Simulation summary

orthorhombic Mg<sub>2</sub>Pd<sub>2</sub>Au (Cmc2<sub>1</sub>) by DFT-r2SCAN => density of states at the Fermi energy 0.26 per eV per atom
cubic Mg<sub>2</sub>Rh<sub>6</sub>C (Fm-3m) by DFT-r2SCAN => V<sub>zz</sub>(Mg) 0.00 ×10²¹ V/m², V<sub>zz</sub>(Rh) -3.77 ×10²¹ V/m², η<sub>Q</sub>(Rh) 0.00, V<sub>zz</sub>(C) 0.00 ×10²¹ V/m²
Pd9In2Bi (P4/mmm) by DFT-r2SCAN => density of states at the Fermi energy 0.56 per eV per atom
CsAuSe2 (P4/mbm) by r2SCAN+rVV10 => cesium 5p occupation number per atom 6.0, occupied Cs 5p band centre relative to the VBM -8.02 eV, gold 5d occupation number per atom 9.2, occupied Au 5d band centre relative to the VBM -4.21 eV, selenium 4p occupation number per atom 4.7, occupied Se 4p band centre relative to the VBM -1.98 eV
EuAg4Sb2 (R-3m) by DFT-r2SCAN => volume magnetization μ<sub>0M</sub> 0.51 T, spin polarization at E<sub>F</sub> 45 %; vs lab value: saturation moment per atom 0.9857 μB (trigonal CaCu4P2-type, single crystal, in a saturating field, 2 K, VSM magnetisation)
orthorhombic YSn<sub>5</sub> (Pmmn) by DFT-r2SCAN => average net Bader charge per Y atom 1.53 e, average net Bader charge per Sn atom -0.31 e
monoclinic PbFe(SeO<sub>4</sub>)<sub>2</sub> (C2/m) by r2SCAN+U => formation energy from the elements -1.11 eV atom⁻¹
Sr4Pd3Cu (Pmm2) by DFT-r2SCAN => formation energy from the elements -0.48 eV atom⁻¹
orthorhombic SrMoO<sub>3</sub> (Ibam) by r2SCAN+U => calculated minimum direct band gap 1.05 eV
hexagonal CuCr<sub>2</sub>O<sub>4</sub>H (P-6m2) by r2SCAN+U => ΔE to next VB (same spin) 0.00 eV
Mg4Pt5Al (P4/mmm) by DFT-r2SCAN => atomic volume 15.3 Å³/atom
tetragonal FeRu<sub>2</sub>O<sub>6</sub> (P4<sub>2</sub>/mnm) by r2SCAN+U => largest magnetic moment from the spin density integrated over an atomic sphere 3.90 Bohr magnetons, mean spin-splitting energy over the uppermost 1 eV of the occupied bands 0.087 eV, average spin splitting within 1 eV above the conduction band minimum 0.056 eV, largest transport spin polarization 58 %, energy by which the best altermagnetic configuration is favored over the best non-altermagnetic one 13 meV per magnetic atom